Tc3Ni in #221
functional: PBEsol
theoretical band gap: 0.00 eV

ZnS in Cmc21
functional: HSE06@PBE
theoretical band gap: 3.46 eV
lab value: ZnS (β, zincblende, F-43m): band gap 3.84 eV

AuIn2 in #225, (110) face, 7.1 Å film
functional: PBE
theoretical band gap: 0.00 eV
lab value: bulk AuIn2 (Fm-3m): band gap 0 eV (a metal, no gap)

ordered AlAs0.5Sb0.5 in #156
functional: PBE
theoretical band gap: 0.26 eV

ZrTiO4 in P21, (100) surface, 9.7 Å film
functional: PBE
theoretical band gap: 2.56 eV
lab value: bulk ZrTiO4 (alloy, Pbcn): band gap 3.65 eV (diffuse reflectance at room temperature)

GeSiN2O in #8
functional: GW (G0W0@PBE)
theoretical band gap: 5.72 eV

ordered Sn0.5Ge0.5Te in #8, (010) face, 4.3 Å film
functional: HSE06@PBE
theoretical band gap: 1.00 eV

InN, thin (110)-oriented layer, about 11 Å thick
functional: LAK
theoretical band gap: 0.68 eV